Computed values

Calculations on Nb31VGe15B (space group Cm) with r2SCAN yield a cell volume per atom of 16.8 Å^3/atom.
With r²SCAN+rVV10, we obtain for trigonal In2Ge2S5 (space group P-3m1, trigonal) an E_f of -0.49 eV/atom.
With r²SCAN+U, we obtain for orthorhombic Sr3Ti4O11 (space group Cccm, orthorhombic) a magnetization M of 0.00 Bohr magnetons per atom.
Calculations on Ho14Si4As13 (space group P-3m1) with r2SCAN (remark: 4f levels left out) yield a calculated energy band gap of 0.00 eV.
Calculations on the (310) surface of Y3Ni8 (space group Im-3m) with r2SCAN yield a surface energy of 1.74 J/m^2.
With r2SCAN, we obtain for the (010) orthorhombic LiNdTi2O6 surface (space group Pmc21, orthorhombic) a surface energy of 1.18 J/m^2.
With r2SCAN, we obtain for the (101) surface of Zr4Sb2O (space group I4/mmm) a work function Φ of 3.54 eV.
With r2SCAN, we obtain for the (100) orthorhombic Al2WO6 surface (space group Pnma, orthorhombic) an IP of 8.41 eV.
Experimentally, CuMnO2 (triclinic low-temperature crednerite (C-1 setting), P-1) has an ordered moment of 3.03 μB (for Mn, 4 K, neutron powder diffraction). Calculations on orthorhombic CuMnO2 (space group Cmcm, orthorhombic) with r²SCAN+U yield a largest atom-resolved magnetic moment of 3.38 μB, a net magnetization of 0.00 T and a ferromagnetic stabilization energy relative to the lowest competing magnetic order of -32 meV per magnetic atom.
With r2SCAN, we obtain for ScPd5Sn (space group P4/mmm) a cell volume per atom of 17.1 Å^3/atom.
Calculations on cubic PbGeClF3 (space group P213, cubic) with r²SCAN+rVV10 yield a shear modulus G of 13 GPa and a Young modulus of 33 GPa.
With r2SCAN, we obtain for rhombohedral ZrWC2 (space group R-3m, rhombohedral) a D_calc of 10.81 g/cm³, an energy above the lowest-energy combination of other phases of 115 meV/atom, a crystal binding energy relative to isolated atoms of 7.69 eV/atom and a DOS at the Fermi level of 0.27 per eV per atom.
Calculations on the (100) surface of LiHfCu4 (space group F-43m) with r2SCAN yield a work function Φ of 3.75 eV.
With HSE06, we obtain for hexagonal Y2Ge3O9 (space group P63/m, hexagonal) (carriers: electrons) a HSE06 electron effective mass along the lightest direction of 0.42 mₑ, a HSE06 conduction-band effective mass in the heavy-mass direction of 0.48 mₑ, an assured electron density-of-states effective mass (HSE06) of 0.45 mₑ, a HSE06 Fermi surface complexity factor for electrons of 1, an assured Fermi surface complexity factor for electrons from HSE06 of 1 and a minimum vertical separation between the two lowest conduction bands near the CBM (HSE06) of 1.25 eV.
Calculations on hexagonal Li4Co2Si3 (space group P-62m, hexagonal) with r²SCAN+rVV10 yield a cell volume per atom of 13.6 Å^3/atom.
With r²SCAN+rVV10, we obtain for orthorhombic SrNiCu (space group Imma, orthorhombic) a calculated energy band gap of 0.00 eV.